compound, space group, case, method, remark, result, experiment
Cu2HgSnSe2Te2, P1, "P1-type order, 67% pairs of dissimilar atoms", DFT-r2SCAN, -, atomic volume 27.4 A^3/atom, -
BeMg3SeTe3, Amm2, -, DFT-r2SCAN, -, m_e* 0.29 m0, -
VCl3, C2/m, -, MS2, -, magnetic moment per atom 0.50 μB per atom, -
thortveitite-type magnesium diarsenate, -, -, mTASK, -, m_e* 0.51 m0, -
Fr2NaLiSe2, P-4m2, -1.5% uniaxial strain along [100], DFT-r2SCAN, -, theoretical E_g (direct) 2.445 eV, -
Ga4Al4P5As3, Pmm2, -, GFN1-xTB (tight binding), -, Hill-averaged shear modulus G_H 32.17 GPa; Young's modulus E in the Hill approximation 81.40 GPa; Poisson's ratio (Voigt–Reuss–Hill average) 0.265; Vickers hardness predicted by an empirical model 4.858 GPa; v_L (polycrystal) 5.292 km s⁻¹; polycrystalline transverse sound velocity 2.992 km s⁻¹, -
copper dichloride (CuCl2), -, "sheet, +2.4% in-plane uniaxial strain perpendicular to the shortest lattice vector", DFT-r2SCAN, -, E_vac − E_CBM 6.28 eV, -
ZrPt3, I4/mmm, -, DFT-HSE06, -, electronic density of states near the Fermi level (within about 0.2 eV) 0.282 states/eV per atom; average Fermi velocity 6.628 10⁵ m/s, -
PtCu5, P4/mmm, -, BEEF-vdW, -, atomic volume 13.0 A^3/atom, -
Li2MgI4, Cmmm, -, DFT-PBEsol, -, atomic volume 29.4 A^3/atom, -
zirconium(III) nitride (ZrN), P63/mmc, -, DFT-r2SCAN, -, mass density 7.110 g/cc; mean NN distance 2.285 Å; unit cell dimension a 3.216 Å; c 10.98 Å; Zr-site bond length averaged over the 6 nearest neighbours 2.310 Å, "ZrN (B1, Fm-3m): density 7.3 g/cm³ (X-ray)"
Cu2Sb-type manganese aluminum germanide, -, biaxially strained by -0.75% in the (001) plane, SevenNet-l3i5 (machine-learned potential), -, atomic volume 14.8 A^3/atom, unstrained MnAlGe (P4/nmm): volume 15.15 Å³/atom (diffraction)
Nb2TaVGe4Sb4, I4mm, -, PET-OMat-S (machine-learned potential), -, E_form -0.25 eV per atom, -
dizirconium carbide (Zr2C), P-3m1, -, MS2, doubtful: it includes the strain energy of another functional's geometry, E_form -0.66 eV per atom, -
CaCoIn, Pnma, lattice parameters set to CaRhIn values, DFT-r2SCAN, -, mean NN distance 2.813 Å; Co-site bond length averaged over the 9 nearest neighbours 2.946 Å, -
RbNa2MnO4, I-4, lattice parameters set to RbNa2ReO4 values, DFT-r2SCAN, doubtful, directional harmonic mean hole mass ⟨1/m_h*⟩⁻¹ 4.078 m0, -
C2H6Zn, P21/c, under an applied pressure of 2 GPa, mBJ, -, m_e* 1.65 m0, -
hexagonal lanthanum sesquioxide, -, +2% [11-20] uniaxial strain, DFT-PBEsol, -, m_e* 1.27 m0, -
C6H5FN2, P-1, at 4 GPa, rVV10, doubtful, m_e* 4.94 m0, -
GaAl2N3, Amm2, -, PET-MAD-S 1.6 (machine-learned potential), -, atomic volume 10.2 A^3/atom, -
Ge2Sn3C3, Pm, +1.5% [100] uniaxial strain, DFT-HSE06, -, electronic density of states near the Fermi level (within about 0.2 eV) 0.024 states/eV per atom, -
Al4NP2Sb, Ima2, -, PET-OMAD-S (machine-learned potential), -, "Hill-averaged shear modulus G_H 37.05 GPa; Young's modulus E in the Hill approximation 96.45 GPa; frequency of the highest optical mode at Γ in the computed cell 543.2 cm⁻¹; E_rel (reference: Pm ordering, 46% unlike pairs) 5.613 meV/atom; Poisson's ratio (Voigt–Reuss–Hill average) 0.301; Vickers hardness predicted by an empirical model 5.595 GPa", -
dicopper telluride (Cu2Te), Cmcm, "(010)-plane biaxial strain: +2%, cell clamped out of plane", mBEEF, -, electronic density of states near the Fermi level (within about 0.2 eV) 0.409 states/eV per atom, -
CoSi2, Pnnm, -, DFT-PBEsol, -, electronic density of states near the Fermi level (within about 0.2 eV) 0.406 states/eV per atom; energy relative to the I4/mcm phase 168.1 meV/atom, -